Calculated properties

1. sodium lanthanum bismuth iodide NaLaBiI (space group No. 123), neutral iodine-on-bismuth antisite defect (IBi), 32-atom cell, from the pure elements: MACE-MPA-0+D3(BJ) (machine-learned potential) formation energy -1.4 eV
2. rock-salt SrSe: PET-OMAD-S+D3(BJ) (machine-learned potential) G_VRH 29.42 GPa, E_Hill 74.42 GPa, second-order elastic constant C11 125.5 GPa, second-order elastic constant C12 16.38 GPa, second-order elastic constant C44 18.94 GPa, Poisson's ratio (Hill) 0.265
3. TiGa3, (100) film, about 8 Å thick: DFT (PBEsol) WF 4.4 eV
4. potassium platinum fluoride K2PtF6 (space group No. 164), oxygen incorporated on the fluorine sublattice (OF), 8.33% O: DFT (PBEsol) net spin magnetisation per cell 1 Bohr magnetons, maximum spin magnetic moment on a single atom 0.381 Bohr magnetons
5. GeSi2(11-20) (space group No. 156), 7.8 Å film, hydrogen-capped: DFT (PBE) calculated Eg 1.3 eV
6. alpha-GeS, two-dimensional (2D) nanosheet, 2 layers: HSE06 hybrid DFT calculated Eg 2.1 eV; vs observed: GeS (Pnma): band gap = 1.6 eV (nanostructure, 60 layers, absorption edge)
7. Sc2Ge2S5 (space group P-3m1): rVV10 V/N 21 Å^3/atom
8. sulvanite Cu3VS4 (space group P-43m): BLYP V/N 22 Å^3/atom; vs observed: volume = 19.59 Å³/atom (diffraction)